{"compound": "monoclinic HfO2", "system": "Cu–Y complex (Cu(i)–Y(Hf)), charge +2, atom: Y with 7 O at 2.16 to 2.34 Å, part of the defect", "method": "r2SCAN ΔSCF", "remark": "such values missed their lab check, which had only other elements", "Y 3d BE shift referenced to the yttrium-on-hafnium defect with charge -1 [eV]": 0.87, "initial-state term of ΔEB(Y 3d) (reference: Y on the Hf site, defect charge -1) [eV]": 0.87, "final-state contribution to the Y 3d core-level shift relative to Y on the Hf site in charge state -1 [eV]": 0.00}
{"compound": "bare 4H-SiC(11-20)", "system": "C atom (bonded to 3 H and C) of intact adsorbed EtOH, coverage 0.93 per nm²", "method": "HSE06 ΔSCF on r2SCAN+rVV10 geometries", "remark": "not checked against measurements; at best metastable, as a reacted form is lower", "carbon 1s core-level binding-energy shift relative to C bonded to 3 H and C in ethanol vapour [eV]": 0.19}
{"compound": "the gas-phase ligand exchange MgCp2 + Al(CH3)3 → Mg(CH3)Cp + Al(CH3)2Cp", "method": "collision-limit rate theory on ωB97M-V//ωB97X-D3(BJ)", "remark": "not checked against measurements; no saddle was found, and the real rate may be far lower; one step's saddle wasn't found in DFT", "upper bound on log10(k∞/cm³ molecule⁻¹ s⁻¹) at 100 °C": -19.1, "upper bound on log10(k∞/cm³ molecule⁻¹ s⁻¹) at 200 °C": -16.8, "upper bound on log10(k∞/cm³ molecule⁻¹ s⁻¹) at 300 °C": -15.3, "upper bound on log10(k∞/cm³ molecule⁻¹ s⁻¹) at 400 °C": -14.3}
{"compound": "α-cristobalite SiO2(101) surface with 4.9 single silanol groups per nm²", "system": "Si atom (in C4H13N2O3Si; bonded to H and 2 N, and to O of the surface) of the adsorbed product of the step O-SiH(NMe2)2* + O3 → O-SiH(NMe2)(NMeCH2-OOOH)* (earlier: SiH(NMe2)3 binds at O-H and loses NMe2 as HNMe2), adsorption density 0.61 nm⁻²", "method": "r2SCAN ΔSCF on r2SCAN+rVV10 geometries", "remark": "its lab check passed, but had no case like this; the product may have lower forms", "BE(Si 2p3/2) relative to E_vac of the surface prior to adsorption (single-line experimental calibration) [eV]": 107.45, "Si 2p3/2 chemical shift referenced to the substrate's own Si 2p3/2 line [eV]": -1.19, "Si 2p3/2 XPS shift due to initial-state effects, measured from the substrate's own peak [eV]": -0.89, "core-hole screening contribution to the Si 2p3/2 BE shift relative to the substrate signal [eV]": -0.30}
{"compound": "orthorhombic IrSi(0 0 1) surface", "space_group": "Pnma", "system": "MnP-type structure, axes b < a < c, 18.8 Å slab, with a stepped cut in a cell of 5.54 × 6.50 Å", "measured": "IrSi (Pnma): work function = 5.08 eV (photoemission in UHV)", "method": "r²SCAN", "remark": "r2SCAN probably overstates the clean faces' magnetism", "electron work function [eV]": 4.74}
{"compound": "TS for gas-phase activation of H2S by MoCl4 via oxidative addition to form MoH(SH)Cl4", "system": "along the triplet reaction coordinate", "method": "ωB97X-D3(BJ)", "unsigned imaginary frequency νi [cm⁻¹]": 287, "d(Cl–S) of the additional bond between the reactants [Å]": 2.70, "Mayer bond order (MBO) of the additional Cl–S bond linking the reactants": 0.32, "Hirshfeld charge of the first reactant fragment [e]": -0.05, "net spin population on the first reactant fragment": 1.24}
{"compound": "reaction HI* → H* + I* on Ru(0001) precovered with 1.3 hfac per nm²", "system": "1.59 nm² cell, hfac: hexafluoroacetylacetonate", "method": "optB88-vdW//rev-vdW-DF2", "remark": "the same calculation in rev-vdW-DF2 missed its lab check on clean surfaces' barriers; the saddle is mainly another motion than the bond's breaking", "energy barrier for the surface reaction from the adsorbed initial state [eV]": 0.09, "reverse Ea relative to isolated adsorbed products [eV]": 2.21}
{"compound": "gas-phase ion-pair formation e⁻ + Ru(vtms)(CO)3 → Ru(CO)3⁻ + SiMe3(vinyl)⁺ + e⁻", "system": "vtms: vinyltrimethylsilane", "method": "PBE0-D3(BJ)//ωB97X-D3(BJ)", "remark": "not checked against measurements", "thermodynamic threshold (T = 0 K) [eV]": 8.83}
{"compound": "gas-phase ion-pair formation e⁻ + Pt(NH2)(acac) → Pt(acac)⁺ + NH2⁻ + e⁻", "system": "acac: acetylacetonato", "method": "r2SCAN-D4//ωB97X-D3(BJ)", "remark": "not checked against measurements", "thermodynamic threshold (T = 0 K) [eV]": 10.05}
{"compound": "ZnEt2 adsorbed on fluorinated monoclinic ZrO2(001), with 7.5 bridging F per nm²", "system": "molecular adsorption, coverage 0.93 nm⁻²", "method": "r2SCAN+rVV10", "E_def,surf [eV]": 0.28, "adsorbate distortion energy [eV]": 0.40, "interaction energy of the strained adsorbate and surface in the distortion/interaction analysis [eV]": -1.88, "nonlocal dispersion contribution to the adsorption energy [eV]": -0.50}
{"compound": "AlI3 on the Al-terminated (110) surface of Al3Ta precovered with 17.9 Ta/nm²", "system": "surface cell area 1.4 nm²", "method": "RPBE//rev-vdW-DF2", "remark": "the same calculation in rev-vdW-DF2 missed its lab check on clean surfaces; an adsorbed state may be short-lived; it may split as it lands", "adsorption energy, with more negative values meaning stronger binding [eV]": -3.16, "coverage-induced change in adsorption energy from the clean surface (positive if weaker) [eV]": -1.59}
{"compound": "tetragonal NbAs", "space_group": "I41md", "system": "freestanding 0.68-nm-thick (112)-oriented thin film, asymmetric slab of 6 atomic layers, ordered H adlayer (3.2 atoms/nm²) on the Nb-terminated top surface", "method": "RPBE on rescaled r2SCAN geometries", "remark": "functionals differ widely on its moments", "N(EF) per atom of the conductor [states/(eV atom)]": 0.462}
{"compound": "ZrHfO4", "space_group": "Pc", "system": "Y–F complex (Y(Zr)–F(O)), polar orthorhombic phase, alternating Hf/Zr (001) layers, charge state -1, S = 1/2, O site coordinated by 1 Hf and 2 Zr (average distance 2.11 Å), approximately C1 symmetry", "method": "DD-PBE0 on HSE06 geometries", "remark": "this charge is never the stable one", "total spin population on the F atoms [electrons]": 0.02, "total spin population on the Hf atoms [electrons]": 0.12, "total spin population on the O atoms [electrons]": 0.28, "total spin population on the Y atoms [electrons]": 0.00, "total spin population on the Zr atoms [electrons]": 0.58}
{"compound": "exchange reaction CrO2Cl2(g) + AlH(CH3)2(g) → CrH(O)2Cl(g) + Al(CH3)2Cl(g)", "method": "ωB97X-D3(BJ)", "ΔSTS (298 K, 1 bar, singlet, step 1 of 2, vs. separated reactants) [J/(mol K)]": -168.9, "change in zero-point energy from the free reactants to the transition state of step 1 of 2 on the singlet surface [kJ mol⁻¹]": 4.5}
{"compound": "amorphous In-Ga oxide (In:Ga = 1:2)", "system": "108 O atoms, defect-free, quenched sample 8", "method": "r²SCAN", "remark": "not checked against measurements; a learned potential made the glass", "initial-state O 1s core-electron binding energy (CEBE) relative to the mean of all O atoms, averaged across the 3 with bonds to 2 Ga [eV]": -1.02, "initial-state O 1s core-electron binding energy (CEBE) relative to the mean of all O atoms, averaged across the 15 with bonds to 3 Ga [eV]": 0.31, "initial-state contribution to the oxygen 1s binding-energy shift, averaged over the 21 sites bonded to 2 indium and 1 gallium atoms and referenced to the average of all oxygen sites [eV]": -0.23, "initial-state contribution to the oxygen 1s binding-energy shift, averaged over the 10 sites bonded to 2 indium and 2 gallium atoms and referenced to the average of all oxygen sites [eV]": -0.02, "initial-state contribution to the oxygen 1s binding-energy shift, averaged over the 49 sites bonded to 1 indium and 2 gallium atoms and referenced to the average of all oxygen sites [eV]": 0.04, "initial-state contribution to the oxygen 1s binding-energy shift, averaged over the 4 sites bonded to 1 indium and 3 gallium atoms and referenced to the average of all oxygen sites [eV]": 0.13}
{"compound": "GaAs", "system": "H–S complex (H(i)–S(As)), N↑ − N↓ equivalent to 0 μB at q = +2 and 1 μB at q = +1, higher-lying local minimum at q = +1", "method": "HISS + one-dimensional multiphonon theory with HSE06 coupling", "remark": "one charge is never the lowest (negative U); the pair isn't bound at some charges; from an extrapolated curve; such values missed their lab check badly, and real capture can be far faster", "σn (direct multiphonon, 300 K, q = +2) [cm²]": 5.6e-14}
{"compound": "PtSSe monolayer (S-Pt-Se from the bottom) on PtSe2, the upper layer displaced by 1/6 of the long diagonal of the cell relative to AbC CbA stacking", "system": "commensurate cell strained to a common lattice, A/B/C lettering from the lowest plane up, upper case for anions, AbC AcB at a shift of 1/3", "method": "r2SCAN+rVV10", "remark": "not checked against measurements", "ΔE vs. AbC AcB stacking [meV per unit cell]": 72.33, "interlayer distance between facing atomic planes [Å]": 3.424, "dipole potential step (upper vacuum relative to lower vacuum) [mV]": 605.7}
{"compound": "a-InGaZnO4", "system": "reaction Ga-O + CH3OH → Ga-OCH3 + H-O of one molecule with one Ga-O bond, at one 1.84 Å bond selected for low product energy, attacked Ga coordinated by 4 O, leaving O by 2 Ga and 1 Zn, its other bonds at 111° and 123° to the breaking bond", "method": "r2SCAN on r2SCAN+rVV10 geometries", "remark": "barely checked against measurements; a learned potential made the glass; other bonds change too; probably about 0.2 eV too low, to judge by coupled cluster on molecules; the search is unsure in glasses with a metal", "TS energy (relative to the isolated molecule and bare glass) [eV]": 1.69}
{"compound": "oxygen vacancy (V_O) in the vicinity of the Al2O3/Al0.25Ga0.75N(0001) interface", "system": "Ga-face (0001) Al0.25Ga0.75N/a-Al2O3 interface 1, site 3.1 Å into the Al2O3, bonded to 3 Al", "method": "TASK", "remark": "one site in one model; a metastable level in HSE06; the same calculation in HSE06 missed its lab check", "(+1/0) charge transition level above the VBM of Al0.25Ga0.75N [eV]": 2.38}
{"compound": "gaseous GeH3(OiPr)", "system": "name: isopropoxygermane", "method": "binary-encounter-Bethe (BEB) theory on G0W0 levels//ωB97X-D3(BJ)", "remark": "not checked against measurements", "total EI cross section (100 eV) [Å²]": 14.5, "total EI cross section (200 eV) [Å²]": 11.4, "total EI cross section (500 eV) [Å²]": 6.67, "total EI cross section (1000 eV) [Å²]": 4.03}
{"compound": "In-Zn-O in the amorphous phase (In:Zn at. ratio 2:1)", "system": "O atom (neighbours Zn at 2.04 Å (which has 5 O), In at 2.08 Å (5 O), In at 2.14 Å (6 O), Zn at 2.22 Å (5 O)), non-defective cell, melt-quench realization 1, spectrum broadened by 1 eV, photon energies calibrated using the experimental ZnO peak", "method": "r2SCAN with half a core hole", "remark": "not checked against measurements; a learned potential made the glass", "O K-edge absorption cross section at the 1st of 5 peaks [Mb]": 0.73, "peak absorption cross section at the oxygen K edge (2nd peak out of 5) [Mb]": 0.93, "O K-edge absorption cross section at the 3rd of 5 peaks [Mb]": 0.78, "O K-edge absorption cross section at the 4th of 5 peaks [Mb]": 0.76, "O K-edge absorption cross section at the 5th of 5 peaks [Mb]": 0.53}
{"compound": "hydrogen-terminated germanium (111) with one Ge-H bond per top-layer atom", "system": "etch step (*Ge)GeH2F + HF(g) + H2O(g) → *GeH + GeH2F2(g) + H2O(g) (HF breaking the last Ge-Ge back bond, with H2O as the proton's relay), 1.25 nm² surface cell", "method": "r2SCAN+rVV10", "remark": "the saddle covers only part of the step", "Ge-F distance at the transition state (a bond that the reaction forms) [Å]": 1.81, "O-H distance at the transition state (a bond that the reaction forms) [Å]": 1.04, "Ge-H distance at the transition state (a bond that the reaction forms) [Å]": 2.73, "scissile F–H bond length in the transition structure [Å]": 1.41, "scissile O–H bond length in the transition structure [Å]": 0.99, "scissile Ge–Ge bond length in the transition-state geometry [Å]": 3.32}
{"compound": "6-layer stack of BN in Ab Bc Ca Ab Bc Ab stacking", "system": "site letters run upward through the stack, cations lowercase and anions uppercase", "method": "rev-vdW-DF2 with spin-orbit coupling", "remark": "not checked against measurements", "VBM weight on layer 6 from the bottom [%]": 0.00, "CBM at M vs. vacuum (top surface) [eV]": -1.779, "wavefunction weight on layer 1 from the bottom at the conduction band edge Ec [%]": 0.00, "wavefunction weight on layer 2 from the bottom at the conduction band edge Ec [%]": 4, "wavefunction weight on layer 3 from the bottom at the conduction band edge Ec [%]": 14, "wavefunction weight on layer 4 from the bottom at the conduction band edge Ec [%]": 29}
{"compound": "otherwise bare Ge(001)-(2×1)", "system": "reaction I* + H* → HI(g) (recombinative desorption) at neighbouring atoms of two dimers in one row (Ge-I and Sn-H), 2.56 nm² surface cell", "method": "rev-vdW-DF2//r2SCAN+rVV10", "remark": "not checked against measurements", "energy of reaction to the separated products [eV]": 1.38}